{"compound": "LiCa3Ga3", "space_group": "C2/m", "system": "(10-1)-oriented surface", "method": "GGA-PBEsol", "E_surf [J/m^2]": 0.69}
{"compound": "ZrAuIn", "space_group": "F-43m", "method": "r²SCAN+rVV10", "B_0 [GPa]": 123}
{"compound": "TiReSi", "space_group": "P-62m", "method": "r²SCAN", "mean atomic volume [Å^3/atom]": 14.3}
{"compound": "ZrZn", "space_group": "Pm-3m", "system": "(210)-oriented surface", "method": "r²SCAN+rVV10", "E_vac − E_F [eV]": 3.98}
{"compound": "CuAlTeS", "space_group": "Cc", "system": "(11-1) surface", "method": "r²SCAN+rVV10", "E_surf [J/m^2]": 0.61}
{"compound": "LiSrSbS3", "space_group": "P21/c", "method": "r²SCAN", "net spin moment [μB per atom]": 0.00}
{"compound": "CdSiAsP", "space_group": "I212121", "method": "DD-RSH-CAM with spin-orbit coupling", "theoretical band gap E_g [eV]": 1.82}
{"compound": "In3AsSe6", "space_group": "P-1", "method": "r²SCAN+rVV10", "mean atomic volume [Å^3/atom]": 27.3}
{"compound": "Cs2GeCl6", "space_group": "Fm-3m", "method": "rev-vdW-DF2", "net spin moment [μB per atom]": 0.00}
{"compound": "melilite-type Sm2Be2GeO7", "method": "r²SCAN+rVV10", "remark": "4f levels left out", "theoretical band gap E_g [eV]": 5.23}
{"compound": "chalcopyrite MgSnAs2", "space_group": "I-42d", "method": "Boltzmann equation in r²SCAN+rVV10", "Wigner coherence term as a fraction of the total lattice thermal conductivity at 300 K (r2SCAN, Boltzmann transport) [%]": 0.93, "ratio of largest to smallest principal lattice thermal conductivity at 300 K from the phonon Boltzmann equation at the r²SCAN level": 1.04, "κ_lat along the lowest-conductivity axis (T = 300 K, BTE, r²SCAN) [W/(m·K)]": 12.87, "mean fractional phonon linewidth at T = 300 K from r²SCAN Boltzmann transport calculations [%]": 0.76, "BTE-calculated mean phonon thermal conductivity κ_ph at 300 K using the r²SCAN functional [W/(m·K)]": 13.05, "orientationally averaged lattice contribution to the thermal conductivity for a crystallite size of 20 nm at 300 K (vdW-corrected r2SCAN) [W/(m·K)]": 2.39}
{"compound": "Li2HgGeO4", "space_group": "I-42m", "method": "TASK", "TASK-calculated energy separation between the lowest direct gap and the fundamental gap [eV]": 0.48}
{"compound": "Li2SrZn2Si2", "space_group": "R-3m", "method": "r²SCAN", "mean atomic volume [Å^3/atom]": 18.5}
{"compound": "MnFeCo2", "space_group": "P4/mmm", "method": "r²SCAN", "formation energy [eV per atom]": -0.20}
{"compound": "pyrite-type MgSe2", "method": "AMSET without the carriers' screening of phonons (r²SCAN's bands fitted to HSE06's, with spin-orbit coupling)", "POP share of the total electron scattering rate at 600 K (pure crystal) [%]": 96, "best-to-worst-axis S²σ ratio at 600 K from AMSET, at the electron concentration that maximizes the best-axis S²σ": 1.0, "(S²σ)_max along the best-performing axis (n-type, T = 600 K, AMSET) [μW/(cm K²)]": 17.3, "AMSET n-type conductivity at 600 K for n = 10¹⁹ cm⁻³ [S/cm]": 17, "electron mobility at n = 10¹⁹ cm⁻³ and 600 K (AMSET) [cm2/V·s]": 11}
{"compound": "RbIrSi", "space_group": "P4/nmm", "method": "r²SCAN, from the Fermi surface", "average plasma frequency (r2SCAN) [eV]": 2.05}
{"compound": "Cu2SiSe2S", "space_group": "Cmc21", "method": "r²SCAN", "B_0 [GPa]": 77}
{"compound": "V3MoO6", "space_group": "R3", "system": "(11-20)-oriented surface", "method": "r²SCAN", "E_surf [J/m^2]": 1.60}
{"compound": "Ta3SiN4", "space_group": "Pm-3m", "method": "r²SCAN", "mass density [g/cc]": 12.29, "energy relative to competing phases [meV per atom]": 782, "cohesive energy [eV per atom]": 6.49, "DOS(E_F) [per eV per atom]": 0.37}
{"compound": "PdCu7", "space_group": "Fm-3m", "method": "r²SCAN, with independent particles", "thin-film extinction coefficient (k) at λ = 193 nm": 1.65, "real part of the film's complex refractive index at 193 nm": 1.10, "thickness for OD 3 at 193 nm [nm]": 68}
{"compound": "Sc4BSe3", "space_group": "Cmmm", "method": "r²SCAN", "λ_ep⟨(ħω)²⟩ in r²SCAN, including any correction for spin–orbit coupling [meV²]": 237, "r2SCAN logarithmically averaged phonon energy ħω_log, with the spin-orbit coupling correction if any [meV]": 25.2}
{"compound": "Zn2TaN3", "space_group": "Cmc21", "method": "QSGW with the vertex", "QP energy gap at the vertex-corrected QSGW level [eV]": 4.04, "minimum direct band gap from QSGW with vertex corrections [eV]": 4.17, "experiment": "Zn2TaN3 (alloy, P63mc): band gap 2.4 eV (film, UV-Vis absorption)"}
{"compound": "CuPt-ordered GaAlAs2", "space_group": "R3m", "method": "HSE", "theoretical band gap E_g [eV]": 1.69}
{"compound": "Ca2Ga2O5", "space_group": "Pbca", "method": "r²SCAN", "formation energy [eV per atom]": -2.64}
{"compound": "Ca4SmO(BO3)3", "space_group": "Cm", "method": "HSE", "remark": "4f levels left out", "theoretical band gap E_g [eV]": 6.16}
{"compound": "BaPd2As2", "space_group": "P4/mmm", "method": "phonons alone in PBEsol, at 300 K", "electronic mean free path ℓ at T = 300 K [nm]": 6.2}
{"compound": "Zr5InBi3", "space_group": "P63/mcm", "method": "r²SCAN+rVV10", "mass density [g/cc]": 9.67, "energy relative to competing phases [meV per atom]": -23, "cohesive energy [eV per atom]": 4.98, "DOS(E_F) [per eV per atom]": 0.41}
{"compound": "chrysoberyl-type BeCr2O4", "system": "(211)-oriented surface", "method": "r²SCAN+U", "E_surf [J/m^2]": 2.05}
{"compound": "CsLiCrO4", "space_group": "F-43m", "method": "HSE", "Δn at 193 nm (HSE06 bands)": 0.000, "index of refraction at λ = 193 nm (HSE06)": 2.14}
{"compound": "FeSi-type RuSi", "method": "evGW0", "theoretical band gap E_g [eV]": 0.48, "experiment": "band gap 0.31 eV (activated resistivity)"}
{"compound": "Mg2Al2Po5", "space_group": "P-3m1", "method": "r²SCAN+rVV10", "net spin moment [μB per atom]": 0.00}
{"compound": "zinc-blende InAs", "space_group": "F-43m", "method": "HSEsol, of the electrons alone, at long wavelengths", "birefringence Δn": 0.000, "refractive index n": 3.472, "experiment": "refractive index 3.5 (approximate)"}